Calculated properties

isotropic Eliashberg theory in r2SCAN predicts that Al5Cu2Zr in I4/mmm, tetragonal has an isotropic Eliashberg Tc of 0.0 K. r2SCAN, quasi-harmonic to first order gives alpha-NbPd3 a r²SCAN orientation-averaged coefficient of linear thermal expansion at 300 K of 9.8 ×10⁻⁶ K⁻¹, a mean linear CTE (300–1000 K, r2SCAN) of 10.2 ×10⁻⁶ K⁻¹, a thermodynamic Gruneisen parameter γth at T = 300 K from the r2SCAN meta-GGA of 2.40 and an isochoric temperature derivative of pressure at 300 K from r2SCAN of 6.29 MPa/K. DFT-r2SCAN gives Au8CaPd4 in I4/mmm, tetragonal a ρ_calc of 14.36 g cm⁻³, a ΔE vs. competing phases of 32 meV/atom, a crystal binding energy relative to isolated atoms of 3.79 eV atom⁻¹ and a density of states at the Fermi level of 0.34 per eV per atom. DFT-r2SCAN gives CsIrP in P4/nmm, tetragonal a ρ_calc of 6.11 g cm⁻³, a ΔE vs. competing phases of -1 meV/atom and a density of states at the Fermi level of 0.48 per eV per atom. Ziman's formula (on r2SCAN's electron-phonon coupling, with PBEsol's spin-orbit correction) predicts that Ta2N in P-31m has a temperature coefficient of the phonon-limited resistivity at 300 K of 0.371 % per K. r2SCAN, quasi-harmonic to first order predicts that NiSn in P6_3/mmc, hexagonal has a r²SCAN orientation-averaged coefficient of linear thermal expansion at 300 K of 11.5 ×10⁻⁶ K⁻¹, a mean linear CTE (300–1000 K, r2SCAN) of 12.1 ×10⁻⁶ K⁻¹, a thermodynamic Gruneisen parameter γth at T = 300 K from the r2SCAN meta-GGA of 1.81 and an isochoric temperature derivative of pressure at 300 K from r2SCAN of 4.22 MPa/K. r2SCAN+rVV10 predicts that Ba2H10Mg3 in C2/m, monoclinic has an E_form of -0.49 eV atom⁻¹. Boltzmann transport at a constant relaxation time (r2SCAN's bands fitted to HSE06's, with spin-orbit coupling) gives Pb2SSe in R-3m, rhombohedral (temperature: 600, bands: hse06, doping: 20) a S (p-type, 10²⁰ cm⁻³, 600 K, constant τ) of 114 μV K⁻¹, a hole m*_cond at p = 10²⁰ cm⁻³ and 600 K of 0.20 m_0, a p-type Fermi surface complexity factor Nv*K* at 10²⁰ cm⁻³ and 600 K of 3.5, a (S²σ)_max for hole doping (CRTA, τ = 10 fs, T = 600 K) of 21.5 μW/(cm K²), a p-type PF_max (best axis, 600 K, τ = 10 fs) of 21.6 μW/(cm K²) and a p-type power factor anisotropy at 600 K (best-axis peak over worst-axis value at the same doping) of 1.0. DFT-HSE06 gives P2Se6Sn in R3, rhombohedral a HSE06 hole complexity factor of 5.4, a hole mass mh along the lowest-mass direction with the HSE06 hybrid functional of 0.65 m_0, a minimum vertical separation between the two highest valence bands near the VBM (HSE06) of 0.15 eV, an assured hole complexity factor calculated with the HSE06 hybrid functional of 5.4 and an assured hole density-of-states effective mass (HSE06) of 2.96 m_0. DFT-r2SCAN gives MgSn2Y2 in P4/mbm, tetragonal a calculated Eg of 0.00 eV. DD-RSH-CAM with spin-orbit coupling predicts that GeSiO4 in P3121 has a calculated Eg of 9.34 eV. DFT-r2SCAN gives AgCu4Sn in F-43m, cubic an E_form of 0.05 eV atom⁻¹. r2SCAN, Reuss's bound at 300 K gives rock-salt BaO in Fm-3m a BR (300 K, r2SCAN) of 71.5 GPa. Experiment gives it a bulk modulus of 70.7 GPa (298 K, adiabatic). harmonic phonons in HSE06 (as a correction to r2SCAN's) gives geikielite (MgTiO3) in R-3 a per-axis RMS thermal displacement of Ti atoms at 298 K from HSE06 of 0.061 angstrom and a titanium phonon band centre (HSE06 hybrid functional) of 337 1/cm. DFT-r2SCAN gives C2SiTa4 in Cmcm, orthorhombic an ω_log (r2SCAN) of 18.0 meV, a clean-limit London penetration depth (r2SCAN) of 79 nm, a clean-limit coherence length (r2SCAN) of 437 nm and a twice the first moment of the Eliashberg function α²F(ω) in r2SCAN of 474 meV². DFT-r2SCAN predicts that InO3Y in Ibca, orthorhombic has a V/N of 14.1 A^3/atom. Experiment gives InO3Y (P63cm) a volume of 13.86 Å³/atom (diffraction). Boltzmann equation in r2SCAN predicts that OSc2Se2 in Pnma, orthorhombic (temperature: 300) has a BTE-calculated mean phonon thermal conductivity κph at 300 K using the r²SCAN functional of 4.49 W m-1 K-1, a r2SCAN phonon thermal conductivity κph in the direction of poorest heat conduction at 300 K of 2.83 W m-1 K-1, a lattice thermal conductivity anisotropy κ_max/κ_min at 300 K (r2SCAN) of 2.62, a mean phonon Γ/ω (r2SCAN, 300 K) of 1.9 % and a r2SCAN BTE coherent share of κ_lat at 300 K of 5.58 %. DFT-PBEsol predicts that cubic AsB in F-43m, cubic has an E_form of -0.04 eV atom⁻¹. r2SCAN+rVV10, with independent particles gives PbS2Ti in R-3m, rhombohedral a film k at 365 nm of 1.47 and a refractive index n of the film at 365 nm of 2.21. DFT-HSE06 predicts that MgS2Zn in P-4m2, tetragonal has a κL along a at 300 K (HSE06, BTE) of 18.71 W m-1 K-1, a lattice thermal conductivity κb at 300 K from HSE06 BTE calculations of 18.71 W m-1 K-1, a κL,c (300 K, BTE, HSE06) of 14.93 W m-1 K-1, a κ-weighted median phonon MFP (HSE06, BTE, 300 K) of 90.8 nm, an average isotopically pure lattice thermal conductivity at 300 K (BTE, HSE06) of 18.40 W m-1 K-1 and a fractional four-phonon scattering rate Γ4/Γ_tot of heat-carrying phonons at 300 K from the HSE06 Boltzmann transport equation (BTE) of 9.0 %. r2SCAN's bands with HSE06's correction to the gap (without spin-orbit coupling) gives Li2O5Si2 in Ccc2, orthorhombic (temperature: 300, carriers: electrons, doping: 19) a calculated energy gap Eg of the underlying band structure of 7.12 eV. r2SCAN+rVV10, from the optical spectrum gives FeNb8 in Fmmm, orthorhombic a plasma frequency ωp of the free electrons of 4.13 eV. r2SCAN+U gives F3LiV in R3c, rhombohedral a ρ_calc of 3.51 g cm⁻³ and a ΔE vs. competing phases of 23 meV/atom. r2SCANh, of the electrons alone, at long wavelengths predicts that GeO3Zn ilmenite has a refractive index anisotropy (Δn) of 0.041 and a n of 1.952.